Calculated properties

[HSE06] Sr3HfTi2O9 (space group No. 164): calculated energy band gap = 3.78 eV
[PW91] luzonite-type In3GaAs4 (space group P-43m), -4.5% uniaxial strain along [110], other dimensions held (remark: doubtful: so small a gap may close between the k-points): calculated energy band gap = 0.05 eV; vs experimental value: unstrained In3GaAs4 (alloy, F-43m): band gap 0.57 eV (13 K, photoluminescence)
[HSEsol] Au2BiSbS4 (space group No. 9): calculated energy band gap = 1.94 eV
[PBE] Ba2PbSnO6 (space group No. 123), +1.5% uniaxial strain parallel to [100]: calculated energy band gap = 0.00 eV
[PBEsol] Li3NbO8 (space group No. 121): calculated energy band gap = 2.44 eV
[PBE] δ-tungsten mononitride, +0.8% uniaxial strain parallel to [1-100]: calculated energy band gap = 0.00 eV
[HSE06@PBE] InGaN2 (space group P-4m2): calculated energy band gap = 1.34 eV; vs experimental value: In0.5Ga0.5N (alloy, wurtzite, P63mc): band gap 1.75 eV (film, 295 K, optical absorption)
[PBEsol] TiNbCu4Al2 (space group No. 25): calculated energy band gap = 0.00 eV
[GW (G0W0 from PBE)] lithium thiophosphate (Li3PS4) (space group No. 121), at 5 GPa: calculated energy band gap = 4.15 eV
[HSE06@PBE] SnHf3O8 (space group No. 156): calculated energy band gap = 5.55 eV
[r2SCAN] CsCl-type CaTl, strained +1.12% in shear between [001] and [110]: calculated energy band gap = 0.00 eV
[PBE] Cu6GaSn (space group No. 25), -0.8% isotropic strain within the (001) plane: calculated energy band gap = 0.00 eV
[revTPSS] ordered Hf0.4Zr0.6O2 (space group No. 12), strained +4.5% in shear between [001] and [010]: calculated energy band gap = 3.53 eV
[PBEsol] Au2Ag3Pd3In2 (space group Pm), Pm order with 58% unlike pairs: calculated energy band gap = 0.00 eV
[PBEsol] SrCdF4 (space group R-3m), at 8 GPa: calculated energy band gap = 4.37 eV
[HSE06] Te3MoO12 (space group No. 83): calculated energy band gap = 2.37 eV
[PBE] Cs2TlBiBr6 (space group No. 225), -0.75% isotropic strain within the (001) plane: calculated energy band gap = 1.66 eV
[r2SCAN] InScAlN3 (space group P21), on the lattice of InGaAlN3: calculated energy band gap = 3.32 eV
[LDA] MnRu (space group No. 221): calculated energy band gap = 0.00 eV
[PBE] ordered NiGe0.5Si0.5 (space group No. 11), -1.2% uniaxial strain parallel to [100]: calculated energy band gap = 0.00 eV
[HSE06@PBE] t-hafnium oxide, ε_biax = -3% in the (001) plane, all other strains zero: calculated energy band gap = 6.43 eV; vs experimental value: unstrained HfO2 (amorphous): band gap 5.7 eV (electron energy loss spectroscopy)
[PBEsol] CdPb5O6, two-dimensional crystal, in-plane uniaxial ε = +1%, ⊥ shortest lattice translation: calculated energy band gap = 2.29 eV
[GW (G0W0 from PBE)] CaPbTi2O6 (space group No. 123), at 8 GPa: calculated energy band gap = 3.12 eV
[WC] Ga3Al3N3As2P (space group No. 157): calculated energy band gap = 0.00 eV
[r2SCAN] BaSrZr2O6 (space group Pmm2), -0.75% biaxial strain in the (001) plane: calculated energy band gap = 3.88 eV
[LAK] WMo2N3 (space group No. 12), strained +6.75% in shear between [001] and [010]: calculated energy band gap = 0.00 eV
[PBE] Ca5Si3 (space group No. 140): calculated energy band gap = 0.00 eV
[r2SCAN] Mg3CdZn4O8 (space group No. 6), ε_biax = +2.4% in the (001) plane, all other strains zero: calculated energy band gap = 1.80 eV
[GW (G0W0 from PBE)] Sn2Ge2Se3Te (space group Pm): calculated energy band gap = 0.56 eV
[PBEsol] PdAuAg6 (space group P4/mmm), -0.8% biaxial strain in the (001) plane: calculated energy band gap = 0.00 eV
[GW (G0W0 from PBE)] PtH4 (space group I41md), +2% biaxial strain in the (001) plane, other dimensions held: calculated energy band gap = 3.70 eV
[r²SCAN+SOC] yttrium metaborate (YB3O6) (space group No. 72), +2.4% isotropic strain within the (100) plane: calculated energy band gap = 5.53 eV